As measured, CdGeP2 (I-42d) has a band gap of 1.8 eV. When CdGeP$_{2}$ chalcopyrite is calculated with AM05, the calculated lowest direct bandgap is 0.87 eV. We ran r2SCAN+rVV10 on pyrite-type MnTe2 (Pa-3) (remark: in its own antiferromagnetic order) and found that its net magnetization is 0.00 μB per atom. When ThO2 (Fm-3m) is measured, the band gap is 5.75 eV. When fluorite ThO$_{2}$ (structure relaxed at the r²SCAN level) is calculated with CAM-B3LYP, the calculated E$_{g}$ is 9.37 eV. As measured, K0.30MoO3 (alloy, C2/m) has a Debye temperature of 320 K (calorimetric, low-temperature specific heat). When K$_{3}$Mo$_{10}$O$_{30}$ (C2/m, no. 12) is calculated with optB86b-vdW, the longitudinal acoustic velocity (v$_{L}$) is 4.90 km/s, the shear sound velocity is 2.93 km/s and the θ$_{Debye}$ is 366 K. When SmBiW$_{2}$O$_{9}$ (Pnma, no. 62) (structure relaxed at the r²SCAN level) is calculated with G0W0@r2SCAN (remark: 4f levels left out), the calculated lowest direct bandgap is 4.88 eV. When TeCl4 (C2/c) is measured, the formation enthalpy is -326.4 kJ/mol (298 K). When TeCl$_{4}$ (C2/c, no. 15) is calculated with r2SCAN0, the ΔH$_{f}$ is -0.68 eV atom⁻¹. In the lab, TlInSe2 (I4/mcm) shows a volume of 27.77 Å³/atom (diffraction). When tetragonal TlInSe$_{2}$ is calculated with HSE06 hybrid DFT, the average volume per atom is 29.1 Å3/atom. We ran BEEF-vdW on Ti$_{3}$SiC$_{2}$ (P6$_{3}$/mmc, no. 194) and found that its net magnetization is 0.00 μB per atom. Measurements on KI (Fm-3m) find a zone-centre TO phonon of 101 cm⁻¹ (rock-salt, single crystal, from assignment of second-order Raman spectra). We ran r2SCAN+D4 on KI (Fm-3m) and found that its TO(Γ) frequency is 105 1/cm. As measured, NaVSi2O6 (C2/c) has a volume of 10.67 Å³/atom (296 K, diffraction). When natalyite (NaVSi$_{2}$O$_{6}$) is calculated with DFT (PBEsol), the average volume per atom is 10.6 Å3/atom. As measured, Li2Te (Fm-3m) has a volume of 22.93 Å³/atom (diffraction). When antifluorite Li$_{2}$Te is calculated with HSEsol, the average volume per atom is 22.3 Å3/atom. Experiment gives Bi2Mo3O12 (P21/c) a volume of 13.99 Å³/atom (diffraction). When α-Bi$_{2}$Mo$_{3}$O$_{12}$ is calculated with DFT (PBEsol), the average volume per atom is 13.9 Å3/atom. Experimentally, Y2O3 (Ia-3) has a bulk modulus of 146 GPa (powder, equation of state). We ran SCAN on cubic Y$_{2}$O$_{3}$ and found that its bulk modulus K is 150 GPa. In experiments on ZnSiAs2 (I-42d), the formation enthalpy is -92.9 kJ/mol. When chalcopyrite ZnSiAs$_{2}$ is calculated with PBE+D3, the ΔH$_{f}$ is -0.16 eV atom⁻¹. When YbPO4 (I41/amd) is calculated with r2SCAN+rVV10 (remark: the highest of several in any direction; with HSE06's ε∞), the ω$_{LO}$(q → 0) is 1217 1/cm. We ran PBE0 on BaFeF4 (Cmc21) and found that its ΔH$_{f}$ is -3.34 eV atom⁻¹. As measured, BaTiSi3O9 (P-6c2) has a volume of 13.31 Å³/atom (diffraction). We ran r2SCAN meta-GGA on benitoite-type BaTiSi$_{3}$O$_{9}$ and found that its average volume per atom is 13.4 Å3/atom. When YNiC$_{2}$ (Amm2, no. 38) is calculated with PBE0, the ΔH$_{f}$ is -0.39 eV atom⁻¹. When tugarinovite (MoO$_{2}$) is calculated with PBE+D3, the net magnetization is 0.00 μB per atom. We ran optB86b-vdW on Rh2FeSn (I4/mmm) and found that its m$_{spin}$(Rh) is 0.38 μ_B and its m$_{spin}$(Fe) is 3.11 μ_B. As measured, SiC (F-43m) has a zone-centre LO phonon of 972.7 cm⁻¹ (3C, single crystal, 298 K, zero-pressure value of fit to pressure-dependent data, Raman scattering). When 3C-SiC (F-43m) is calculated with HSEsol, the frequency of the highest optical mode at Γ with LO–TO splitting is 1003 1/cm and the ω$_{LO}$(q → 0) is 1003 1/cm. Measurements on Lu (P63/mmc) find a = 3.505, c = 5.553 Å (hexagonal). We ran PBE+D3 on Lu (P63/mmc) and found that its a is 3.457 Å and its length of lattice vector c is 5.377 Å. We ran optB86b-vdW on inverse spinel NiFe$_{2}$O$_{4}$ (Imma, no. 74) (remark: in the model cell's axes, which needn't be the real crystal's) and found that its C$_{11}$ is 265 GPa, its C$_{12}$ is 127 GPa, its C$_{13}$ is 139 GPa, its C$_{33}$ is 250 GPa, its C$_{44}$ is 64.0 GPa and its C$_{66}$ is 51.4 GPa. We ran BLYP on hauerite (MnS$_{2}$) (remark: in its own antiferromagnetic order) and found that its net magnetization is 0.00 μB per atom. When NaCl (Fm-3m) is measured, a = 5.64 Å (cubic). We ran DFT (PBEsol) on B1 NaCl and found that its a is 5.601 Å. When Ag2Mo2O7 (P-1) is calculated with RPBE (remark: it relaxed far from the starting structure), the optical permittivity ε$_{opt}$ is 2.85. Experiment gives NaInTe2 (I4/mcm) a volume of 31.53 Å³/atom (diffraction). When NaInTe$_{2}$ (I4/mcm, no. 140) is calculated with DFT (PBE), the average volume per atom is 32.2 Å3/atom. We ran rev-vdW-DF2 on rock-salt VO (Fm-3m) and found that its m$_{spin}$(V) is 1.73 μ_B. We ran PET-MAD, harmonic, on a structure that the potential relaxed and DFT didn't on Cs$_{2}$HfF$_{6}$ (P$\bar{3}$m1, no. 164) (remark: without LO-TO splitting) and found that its highest Γ-point phonon frequency is 564 1/cm. We ran PBE+U on M-type hexaferrite BaFe$_{12}$O$_{19}$ and found that its frequency of the highest optical mode at Γ with LO–TO splitting is 665 1/cm. Experimentally, ZrCo (Pm-3m) has a = 3.194 Å (diffraction). When B2 ZrCo is calculated with AM05, the a is 3.134 Å. In experiments on MgTi2O5 (Cmcm), the Young's modulus is 250 GPa (298 K). We ran RPBE on karrooite (MgTi2O5) (Cmcm) and found that its isotropic shear modulus is 68.0 GPa, its E (polycrystalline average) is 177 GPa, its Poisson's ratio (polycrystalline average) is 0.302, its C$_{11}$ is 279 GPa, its C$_{12}$ is 135 GPa and its C$_{13}$ is 97.0 GPa.